MACE-MPA-0 (machine-learned potential) predicts that ZnCd4SSe4 in Imm2 (+1.5% shear strain between [100] and [010]) has a lowest optical phonon at the zone centre (negative if imaginary) of 32.92 cm⁻¹.

DFT-HSE06 predicts that KNO2 in Cm has a volume of 19.0 Å³ per atom. In the lab, KNO2 (Cm) shows a volume of 18.41 Å³/atom (diffraction).

DFT-r2SCAN predicts that Hf2In2N in R-3m has a density of 10.70 g/cm³, a mean distance to the nearest neighbour of 2.486 Å, a lattice constant a of 3.249 Å, a lattice constant c of 30.59 Å and a mean distance from the Hf site to its 3 nearest neighbours of 2.251 Å.

DFT-PBEsol gives chalcopyrite GaAlN2 (ε_biax = +0.8% in the (100) plane) an energy relative to the unstrained cell of 1.003 meV/atom and a mean in-plane stress, positive in tension of 2.055 GPa.

AM05 predicts that Na2SbInTe4 in P2/m has a calculated band gap of 0.00 eV.

DFT-PBEsol gives Na2CaHfTe4 in P2/m an elastic Debye temperature of 197.8 K.

DFT-HSE06 gives BaSrAg2As2 in P-3m1 (keeping the BaSrAg2P2 lattice) a calculated band gap of 0.51 eV.

MN15 gives CaMg2NBi in P4/mmm (on the lattice of CaMg2NSb) a calculated band gap of 1.75 eV.

DFT-HSE06 gives K2SrMg2S4 in C2/m a mean distance from the Mg site to its 4 nearest neighbours of 2.464 Å.

HSE12s gives Cs2Rb2TlBr5 in C2 a transverse speed of sound in a polycrystal of 1.236 km/s and an elastic Debye temperature of 116.1 K.

PET-OMAD-S (machine-learned potential) predicts that HgZnSSe in R3m (ε_biax = -1.5% in the (0001) plane) has a volume of 23.3 Å³ per atom.

r2SCAN-L gives ZrCuSn in P63mc a density of states within about 0.2 eV of the Fermi level of 0.376 states/eV per atom.

AM05 gives RuPt in P4/mmm (on the lattice of FePt) (remark: without LO-TO splitting) a highest zone-center phonon of 247 cm⁻¹.

DFT-r2SCAN gives TeS2 in R-3m a calculated smallest direct gap of 0.802 eV.

AM05 gives La10PN in P2/m (remark: doubtful: it includes the strain energy of another functional's geometry) a formation energy of -0.44 eV per atom.

HSE06+D3 predicts that Sr2TeBr2 in R-3m (remark: without LO-TO splitting) has a highest zone-center phonon of 160 cm⁻¹.